Simulation summary

## MgZn$_2$O$_3$ (C222$_1$, #20)
PBE results
ΔE vs. I$\bar{4}$m2 order: -1.866 meV per atom

## Ge$_3$Si$_2$C (P3m1, #156), (0001) plane strained biaxially by -1.5%, remaining dimensions unchanged
PBE results
mean nearest-neighbor separation: 2.197 Å
shortest Ge–neighbor distance in the first coordination shell: 2.002 Å
distance from Ge to its farthest first-shell neighbor: 2.430 Å

## Ti3Al (P63/mmc), -1.5% biaxial strain in the (0001) plane
PBE results
V/N: 16.3 A^3/atom
expt.: unstrained Ti3Al (P63/mmc): volume = 16.72 Å³/atom (300 K, diffraction)

## HfTi$_5$N$_6$ (P$\bar{6}$m2, #187), lattice parameters set to HfZr$_5$N$_6$ values
AM05 results
mean density of states in a window of roughly ±0.4 eV centred on E$_F$: 0.482 states/eV per atom

## wurtzite magnesia (P6$_3$mc, #186), at 4.5 gigapascals
PW91 results
harmonic average of the effective mass of holes over crystal directions: 0.872 m_e

## InSbSe$_3$ (R3m, #160)
mBJ results
harmonic average of the effective mass of holes over crystal directions: 0.619 m_e

## Na$_6$SiWO$_8$ (P2, #3)
PET-OMAD-S (machine-learned potential) results
V/N: 11.8 A^3/atom

## Ge$_3$As$_4$ (P6$_3$/m, #176)
PET-MAD-S 1.6 (machine-learned potential) results
enthalpy of formation: 0.23 eV atom⁻¹

## HAlO$_2$ (Pmn2$_1$, #31), at 2.5 gigapascals
PET-OMAD-S (machine-learned potential) results
V/N: 6.9 A^3/atom
expt.: HAlO2 (Pmn21) at ambient pressure: volume = 7.05 Å³/atom (diffraction)

## sulphur (S) (P3$_2$21, #154), at 3 gigapascals
revPBE+D3 results
harmonic average of the effective mass of holes over crystal directions: 0.494 m_e

## ordered CdS$_{0.5}$Te$_{0.25}$Se$_{0.25}$ (P4mm, #99)
LDA results
electronic density of states at the Fermi level N(E$_F$): 0.128 states/eV per atom

## nickel monoboride (NiB) (P6$_3$/mmc, #194), lattice parameters set to RhB values
WC results
magnetization M: 0.00 μB/atom

## InGa$_3$C$_3$ (P$\bar{6}$m2, #187)
PET-MAD-S 1.6 (machine-learned potential) results
enthalpy of formation: 0.57 eV atom⁻¹

## Ti$_2$VTa$_2$C$_5$ (R$\bar{3}$m, #166), under biaxial strain of +1.5% in the (0001) plane
PBE results
V/N: 10.6 A^3/atom

## rock-salt zirconium mononitride (Fm$\bar{3}$m, #225), uniaxial [001] strain of +2.25%, laterally clamped
PBEsol results
mean density of states in a window of roughly ±0.2 eV centred on E$_F$: 0.338 states/eV per atom
average Fermi velocity: 9.977 10⁵ m/s
strain energy: 9.689 meV per atom
applied uniaxial stress (σ > 0 for tension): 11.42 GPa

## Ba$_3$Ag$_2$ (R$\bar{3}$, #148), uniaxial [11$\bar{2}$0] strain of +2%, laterally clamped
PBEsol results
mean nearest-neighbor separation: 3.233 Å
shortest Ba–neighbor distance in the first coordination shell: 3.379 Å
distance from Ba to its farthest first-shell neighbor: 4.056 Å

## ordered Si$_{0.5}$Ge$_{0.5}$ (P2$_1$/m, #11), under biaxial strain of +2.4% in the (001) plane
r2SCAN results
V/N: 22.3 A^3/atom

## HfWO$_5$ (I4mm, #107)
PET-MAD-S 1.6 (machine-learned potential) results
remark: without LO-TO splitting
highest-frequency Γ mode without LO–TO splitting: 1035 cm^-1

## Fe5Co4Pd (P4/mmm), +1% biaxial strain in the (001) plane
PBE results
remark: doubtful: the k-mesh, or the interpolation on it, may be too coarse
mean density of states in a window of roughly ±0.2 eV centred on E$_F$: 0.743 states/eV per atom
degree of spin polarisation around E$_F$: -59.84 %

## diphosphorus triselenide (P$_2$Se$_3$) (R$\bar{3}$m, #166)
PBE+D3(BJ) results
enthalpy of formation: 0.03 eV atom⁻¹

## SrSc$_2$ZrO$_6$ (R32, #155)
PBEsol results
V/N: 12.5 A^3/atom

## sphalerite (zinc(II) sulfide)
PBE results
ΔE (vs. P63mc phase): -0.76 meV per atom

## 27R-SiC (R3m), -2.4% uniaxial strain along [1-100]
PET-OMat-S (machine-learned potential) results
strain energy: 8.742 meV per atom
applied uniaxial stress (σ > 0 for tension): -11.20 GPa

## InGaAl6N8 (Pm)
PBEsol results
unit cell dimension a: 5.498 Å
b: 3.165 Å
length of lattice vector c: 10.25 Å
density: 4.268 g/cm3
mean nearest-neighbor separation: 1.906 Å
lattice angle β of the conventional cell: 90.09 °

## ordered Hf$_{0.25}$Zr$_{0.25}$Ti$_{0.5}$O$_2$ (Pm, #6)
PBE results
V/N: 19.1 A^3/atom

## thortveitite-type In2Ge2O7 (C2/m), -2% uniaxial strain along [010]
PBEsol results
remark: without LO-TO splitting
highest-frequency Γ mode without LO–TO splitting: 977 cm^-1

## ordered InP$_{0.5}$As$_{0.5}$ (Pmm2, #25)
PBEsol results
V/N: 26.8 A^3/atom

## PdCd$_3$ (Pm$\bar{3}$m, #221), +3% [001] uniaxial strain
PBEsol results
mean density of states in a window of roughly ±0.2 eV centred on E$_F$: 0.305 states/eV per atom
average Fermi velocity: 11.71 10⁵ m/s
strain energy: 1.653 meV per atom
applied uniaxial stress (σ > 0 for tension): 1.286 GPa

## demicheleite-(I) (bismuth sulfide iodide)
LDA results
effective mass of electrons: 0.30 m_e

## ordered KTa$_{0.5}$Nb$_{0.5}$O$_3$ (P4/mmm, #123)
HSE06@PBE results
computed E$_{gap}$: 3.59 eV
expt.: KTa0.5Nb0.5O3 (alloy): band gap = 3.6 eV

## MnP-type palladium monosilicide
r2SCAN results
remark: doubtful: it includes the strain energy of another functional's geometry
enthalpy of formation: -0.50 eV atom⁻¹
expt.: formation enthalpy = -54 kJ/mol, or -0.28 eV/atom

## YSc4GaN6 (P4mm)
PET-OMat-S (machine-learned potential) results
V/N: 12.0 A^3/atom